Calculated properties

[r2SCAN+U] Cs₂NaAlBr₆ [No. 225]: volume = 32.4 Å^3/atom
[r²SCAN] Ca₂CuZn [No. 38]: volume = 25.0 Å^3/atom
[r2SCAN+rVV10] RaPdPb [No. 198]: ΔEf = -0.60 eV per atom
[r²SCAN] TlBi(IO₃)₄ [No. 9]: electronic dielectric constant = 4.53
[HSE06] NaTl(BH₄)₂ [No. 166]: calculated minimum direct band gap = 5.42 eV
[GGA-PBEsol] LiCaPd2H6 [Fm-3m]: total magnetic moment per atom = 0.00 Bohr magnetons per atom
[HSE06] CsSrBiCl₆ [No. 149]: calculated bandgap energy = 5.10 eV
[GGA-PBEsol] Hf₂ReRh [No. 225]: resistivity of a square wire of width 8 nm at 300 K = 38.3 μΩ cm
[r2SCAN+rVV10] TiTcRuSb [No. 129]: ρ = 10.00 g/cm3, decomposition energy (negative if stable) = -37 meV/atom, cohesive energy (E_coh) = 5.79 eV per atom, DOS at the Fermi level = 0.04 per eV per atom
[r²SCAN] Li₃Be₃SiAs₂ [No. 187]: ΔEf = -0.29 eV per atom
[r²SCAN] Sr₂Hg [No. 139]: phonon contribution to the resistivity at T = 300 K along the best-conducting axis = 21.13 μΩ cm, resistivity anisotropy ρ_max/ρ_min = 1.02, electrical resistivity due to phonon scattering at 77 K, calculated with Ziman's formula and the r2SCAN functional = 4.94 μΩ cm, temperature coefficient of the phonon-limited resistivity at 300 K in r2SCAN = 0.34 % per K, τ_Drude (300 K, r2SCAN) = 14.2 fs, plasma energy ħω_p (r2SCAN) = 4.02 eV
[r2SCAN+rVV10] Nb₂O₃Br₄ [No. 5]: ρ = 4.26 g/cm3, decomposition energy (negative if stable) = 21 meV/atom, cohesive energy (E_coh) = 5.02 eV per atom
[derived from harmonic phonons (r2SCAN+U, with PBEsol+U's Born charges)] ilmenite CoTiO₃: volumetric specific heat at 298 K from r2SCAN+U harmonic phonons = 3.04 MJ/(m³·K)
[HSE06] rhombohedral BiI₃: calculated minimum direct band gap = 3.18 eV; vs observed: smallest direct gap 1.96 eV (single crystal, spectroscopic ellipsometry)
[r²SCAN] BaPb2IF5 [P4/nmm]: ΔEf = -2.84 eV per atom
[r2SCAN's bands with HSE06's correction to the gap (with spin-orbit coupling)] CuAlTeSe [No. 25], temperature: 300, carriers: holes, doping: 19: calculated band gap with SOC = 1.29 eV
[r2SCAN+rVV10] ZnAl₂SiP₄ [No. 26]: εs = 10.3
[HSE06] RbTaO₃ [No. 160]: calculated minimum direct band gap = 4.66 eV, ρ = 7.88 g/cm3
[HSE06] CuTeI [P21/c]: calculated minimum direct band gap = 0.88 eV; vs observed: CuTeI (I41/amd): optical gap 1.4 eV (single crystal, 298 K, spectral reflectance)
[HSE06] KCdSb [No. 129]: calculated bandgap energy = 0.37 eV
[r2SCAN+D4] LuHgSeI [Cmcm]: total magnetic moment per atom = 0.00 Bohr magnetons per atom
[r²SCAN] BaCuAu2Te3 [P21/m]: ΔEf = -0.52 eV per atom
[r²SCAN] Li₂BeO₂ [No. 164]: calculated bandgap energy = 6.15 eV
[r²SCAN] HfS [No. 225]: ΔEf = -1.24 eV per atom